Simulation summary

- Bi₂V₂O₇Cl (P1), middle dopant pair: PET-OMat-S+D3(BJ) (machine-learned potential) pair association energy (negative favors association) -0.077 eV
- Pb₂STe (R3̄m), (112̄0) surface, 4.4 Å thin film: GGA-PBEsol electron affinity (EA) 3.37 eV
- Zr₆CN₃ (R3), neutral carbon-on-nitrogen antisite (C(N)) (site 3 of 3), 30 atoms per supercell: r²SCAN N(E) within ~0.4 eV of EF 0.548 states/eV per atom
- ZrTiO₄ (I4̄m2), (100) surface, 3.9 Å thin film: SevenNet-l3i5 (machine-learned potential) surface formation energy 0.54 J/m2
- InGa3Se3S (P3m1), Pb substituting for In, 1 in 4: PBE+D3(BJ) a-axis length 3.819 Å, lattice parameter c 16.07 Å, mean dopant–neighbour distance over the 4 closest atoms 2.713 Å, change in cell volume per atom 1.335 %
- Ti₃Co₂NiSi₂Ge (Pm): vdW-DF-cx (remark: doubtful: it includes the strain energy of another functional's geometry) formation enthalpy -0.78 eV/atom
- Ti (P6/mmm): GGA-PBEsol N(E) within ~0.4 eV of EF 1.121 states/eV per atom
- cementite-type Pd₃P: PW91 N(E) within ~0.4 eV of EF 0.376 states/eV per atom
- columbite TiO₂: GGA-PBEsol volume per atom 10.2 Å3/atom [experiment: TiO2 (P42/mnm): volume 10.39 Å³/atom (diffraction)]
- RuPt (P-6m2), (11-20) surface, 9.6 Å film: r²SCAN surface formation energy 2.48 J/m2
- LiPd (P6̄m2), neutral vacancy on the palladium sublattice (V(Pd)), 36 atoms per supercell: GGA-PBE N(E) within ~0.4 eV of EF 0.323 states/eV per atom
- SnGeO₄ (Cmmm), (010) surface, 13.1 Å thin film: PBE0@PBE calculated lowest direct band-gap energy E_dir 3.307 eV
- Na₂BiSbO₄ (C2), (100) surface, 5.9 Å thin film: PBE+D3 ionisation energy 5.32 eV
- chalcopyrite AgGaS₂ (I4̄2d), (110) surface, 5.9 Å thin film: GGA-PBE ionisation energy 5.91 eV
- Pt₅InP (P4/mmm), neutral indium-on-phosphorus antisite (In(P)), supercell size: 28 atoms, reference: pure elements: MACE-MPA-0 (machine-learned potential) energy of formation 2.02 eV
- In2Al2AsPSb2 (Pm): GGA-PBE avg. distance from As to its 4 NNs 2.619 Å, avg. distance from P to its 4 NNs 2.546 Å
- Al₃PAs₂ (P3m1): r2SCAN+D4 calculated largest spacing between adjacent energy levels near the Fermi level 1.719 eV, calculated HOMO-LUMO gap 1.719 eV
- YSc₂AlN₄ (Cm): GGA-PBEsol shortest interatomic distance 2.047 Å
- AuAg (P-6m2): GGA-PBEsol (remark: doubtful) N(E) within ~0.2 eV of EF 0.298 states/eV per atom
- PtNiSi₂ (P4mm): r²SCAN formation enthalpy -0.46 eV/atom
- FeMoSi₂ (P2₁), (001) surface, 9.4 Å thin film: GGA-PBEsol surface formation energy 2.68 J/m2
- 2H-CuGaO2 (P63/mmc), (10-10) surface, 5.1 Å film: GGA-PBEsol ionisation energy 4.98 eV
- Co2NiSi6 (P-3m1), neutral Si-on-Co antisite, 36-atom cell, from the pure elements: r²SCAN (remark: doubtful: it includes the strain energy of another functional's geometry) energy of formation 3.15 eV
- Al₅GaN₆ (P31m), carbon incorporated on the nitrogen sublattice (C(N)) (site 2 of 3), 5.56% C substitution: GGA-PBE a-axis length 5.476 Å, lattice parameter c 5.049 Å, mean dopant–neighbour distance over the 4 closest atoms 1.971 Å, change in cell volume per atom 0.995 %
- Bi2Te3 (R-3m), sheet, 1 layer: LDA electron affinity (EA) 4.38 eV [experiment: Bi2Te3 (R-3m): electron affinity 5.2 eV]
- HfTiC₂ (R3̄m), nitrogen incorporated on the carbon sublattice (N(C)), sublattice concentration 1/14: PET-OMat-S (machine-learned potential) substitution energy -2.29 eV
- TiSi₃C₄ (P3m1), indium incorporated on the silicon sublattice (In(Si)) (site 1 of 3), sublattice concentration 1/12: GGA-PBE a-axis length 3.170 Å, lattice parameter c 10.57 Å, mean dopant–neighbour distance over the 4 closest atoms 2.155 Å, change in cell volume per atom 3.088 %
- PtNiGeSi, (010)-oriented slab, around 12 angstroms thick, outermost platinum swapped out for iridium: GGA-PBE (remark: doubtful) N(EF) 0.342 states/eV per atom
- SnGeHf₂O₆, niobium incorporated on the hafnium sublattice (Nb(Hf)) in a sheet, sublattice concentration 1/6: r²SCAN net spin magnetisation per cell 1 μB, largest local spin magnetic moment μ_spin 0.654 μB
- rock-salt PbTe (Fm3̄m), (001) surface, 12.9 Å thin film: WC (remark: doubtful: the k-points may have missed a band edge, or a crossing of bands) ionisation energy 4.75 eV [experiment: PbTe (Fm-3m): ionisation energy 5 eV (photoemission threshold)]
- B₂NP (P3m1), neutral phosphorus-on-boron antisite (P(B)) (3-fold site), supercell size: 36 atoms, reference: pure elements: GGA-PBE energy of formation 2.65 eV
- HfTiSi₂ (Pmc2₁), (010) surface, 5.1 Å thin film: vdW-DF-cx (remark: doubtful: it includes the strain energy of another functional's geometry) surface formation energy 2.75 J/m2